Simulation summary

According to DD-r²SCANH, C6H4BBrO2 (C2/c) (-2.25% biaxial strain in the (001) plane) has a computed minimum direct band gap of 6.454 eV.

According to HSEsol, TiFe6Ge4Si2 (P6/mmm, No. 191) (+3% uniaxial deformation along [1-100]) has a DOS spin polarization near EF of 3.64 %.

According to mTASK, HfTeSe4 (C2/m) has a hole effective mass (harmonic mean over directions) of 0.228 m0.

At the r²SCAN level, CO2 (C2/c, No. 15) (under 3 GPa pressure) shows a conduction-band effective mass of 0.68 m0.

At the v2-sregTM level, SrRh6Sn3As (P-6m2, No. 187) shows an electronic density of states near the Fermi level (within about 0.4 eV) of 0.450 states/eV per atom.

At the HSE level, NiTa3Nb2Ru6 (P4mm, No. 99) shows a formation energy from the elements of -0.40 eV per atom.

According to GGA-PBEsol, Sc2Ga4AlInO12 (C2, No. 5) (+1% uniaxial deformation along [100]) has a computed minimum direct band gap of 2.856 eV.

At the GGA-PBEsol level, TiV2Mo (Immm, No. 71) (constrained to the TiV2Cr lattice) shows a bulk elastic modulus of 245 GPa.

According to GGA-PBEsol, Hf3Nb2N5 (C2/m, No. 12) has a cell volume per atom of 11.0 Å³/atom.

According to HSE, Ba4Cu2S5O (C2/m) (remark: doubtful: it includes the strain energy of another functional's geometry) has a formation energy from the elements of -1.60 eV per atom.

According to r²SCAN, Zr3VTa6Si8 (P1) (remark: doubtful) has a cell volume per atom of 16.3 Å³/atom.

According to rVV10+U+SOC, Gd2CN2O2 (P-3m1, No. 164) (constrained to the Ho2CN2O2 lattice) has a largest local magnetic moment (spin contribution) of 6.787 μB and a maximum absolute local orbital moment of 0.007 μB.

According to GGA-PBEsol, Sr3RuSe6 (R-3c, No. 167) has a formation energy from the elements of -1.08 eV per atom.

According to OFR2, Cs2NiF4 (I4/mmm) has a magnetic moment of 0.00 Bohr magnetons per atom.

At the r²SCAN level, Cs2PbZn2S4 (C2/m, No. 12) (+1.6% (001) biaxial strain) shows a hole effective mass (harmonic mean over directions) of 1.226 m0, a median of the optical transition energies of 5.603 eV, a total energy per atom referenced to zero strain of 2.512 meV atom⁻¹ and a direction-averaged in-plane stress σip (positive for tension) of 0.987 GPa.

At the rVV10 level, C50H48N6Se2 (P-1, No. 2) shows a bulk elastic modulus of 10 GPa.

According to vdW-DF3-opt1, Zr3Se2Te4 (P-3m1, No. 164) has a cell volume per atom of 27.6 Å³/atom.

At the HSE level, Au3Sb (Pm-3m, No. 221) shows an electronic density of states near the Fermi level (within about 0.2 eV) of 0.281 states/eV per atom and a Fermi-surface average of vF of 11.00 10⁵ m/s.

At the HSE level, ScRhGe (P-62m, No. 189) (-0.8% uniaxial deformation along [11-20]) shows a cell volume per atom of 16.2 Å³/atom.

According to HSE12s, Nb2VMo (P4/mmm, No. 123) has an elastic stiffness coefficient c44 of -30.78 GPa.

At the r²SCAN level, SrMgYTaO6 (F-43m, No. 216) shows a formation energy from the elements of -3.26 eV per atom.

According to rVV10, MnPd3Ni4 (I4/mmm) has an electronic density of states near the Fermi level (within about 0.2 eV) of 1.197 states/eV per atom, a DOS spin polarization near EF of -46.89 %, a largest local magnetic moment (spin contribution) of 3.576 μB, a magnetocrystalline anisotropy energy (positive for an easy axis) of -0.063 meV atom⁻¹, a magneto-crystalline anisotropy energy (MAE) per volume (positive values favour an easy axis) of -0.762 MJ/m³ and an orbital moment of the most magnetic element of 0.019 μB.

According to r²SCANh, CdZn5Se4Te2 (P31m, No. 157) (constrained to the MgZn5Se4Te2 lattice) has a computed band-gap energy of 1.99 eV.

At the r²SCAN level, Mo3Al (Fm-3m, No. 225) shows an electronic density of states near the Fermi level (within about 0.2 eV) of 0.803 states/eV per atom, a Fermi-surface average of vF of 4.622 10⁵ m/s, a Voigt–Reuss–Hill shear modulus of 68.51 GPa, an E_Hill of 186.8 GPa, an elastic stiffness coefficient c11 of 271.8 GPa and an elastic stiffness coefficient c12 of 206.2 GPa.

According to r²SCAN, CuZr (Cm, No. 8) (-3% uniaxial deformation along [001]) has an electronic density of states near the Fermi level (within about 0.2 eV) of 0.881 states/eV per atom, a total energy per atom referenced to zero strain of 3.507 meV atom⁻¹ and an axial stress under uniaxial loading (tensile positive) of -2.161 GPa.

According to MS2, LaGa2Si2 (P-3m1, No. 164) has an electronic density of states near the Fermi level (within about 0.2 eV) of 0.387 states/eV per atom.

According to r²SCAN, Cs6TaNbS8 (P-43m) has a computed minimum direct band gap of 2.905 eV.

According to GGA-PBEsol, Ba3SrAu2O (Cmme, No. 67) has a cell volume per atom of 30.6 Å³/atom.

According to vdW-DF-cx, PtN2O2 (R-3m, No. 166) has a computed minimum direct band gap of 2.182 eV.

According to r²SCAN, NaCl-type NpN has an electronic density of states near the Fermi level (within about 0.2 eV) of 0.754 states/eV per atom, a Fermi-surface average of vF of 2.563 10⁵ m/s, a DOS spin polarization near EF of 56.46 % and a largest local magnetic moment (spin contribution) of 3.090 μB. Measurements on it find an ordered moment of 1.4 μB (polycrystal, for Np).

According to r²SCAN, Pb (Im-3m, No. 229) (+0.5% uniaxial deformation along [001]) has an electronic density of states near the Fermi level (within about 0.2 eV) of 0.569 states/eV per atom, a Fermi-surface average of vF of 13.61 10⁵ m/s, a total energy per atom referenced to zero strain of -0.109 meV atom⁻¹ and an axial stress under uniaxial loading (tensile positive) of -0.195 GPa.

At the r²SCAN level, Nb3MoC2N2 (P3m1, No. 156) shows an electronic density of states near the Fermi level (within about 0.2 eV) of 0.272 states/eV per atom.